First-principles data

DFT-PBE predicts that cubic MgZnGa<sub>4</sub>O<sub>8</sub> (No. 216) has a calculated band gap of 2.91 eV. When Zn0.5Mg0.5Ga2O4 (alloy, spinel, Fd-3m) is measured, the band gap is 4.75 eV (single crystal).
DFT-PBE predicts that orthorhombic KYGa<sub>2</sub>Sb<sub>2</sub> (No. 25) (at 3 GPa) has a longest distance from Ga to its first shell of neighbours of 2.733 Å and a change in volume of -9.477 %.
PET-OMAD-S (machine-learned potential) gives orthorhombic La<sub>2</sub>CdSi (No. 38) a formation energy of -0.49 eV/atom.
PBE+D3(BJ) predicts that monoclinic W<sub>4</sub>Se<sub>7</sub>Te (No. 8) (-0.8% uniaxial strain along [010]) has a lattice constant a of 26.58 Å, a lattice constant b of 3.281 Å, a lattice constant c of 5.730 Å, a density of 9.636 g/cm³, a mean distance to the nearest neighbour of 2.549 Å and a shortest distance from W to its first shell of neighbours of 2.530 Å.
PET-OMAD-S+D3(BJ) (machine-learned potential) gives cinnabar-type HgSe (P3221) a volume of 23.7 Å³/atom. In the lab, HgSe (F-43m) shows a volume of 28.07 Å³/atom (diffraction).
DFT-PBEsol gives orthorhombic Ni<sub>3</sub>GeSi<sub>2</sub> (No. 25) a density of states within about 0.4 eV of the Fermi level of 0.305 states/eV per atom.
DFT (LDA) predicts that rhombohedral TiTaCN (No. 160) has a volume of 10.1 Å³/atom.
DFT-PBEsol gives tetragonal Mg<sub>3</sub>Na<sub>2</sub>P<sub>2</sub>S (No. 123) a volume of 18.8 Å³/atom.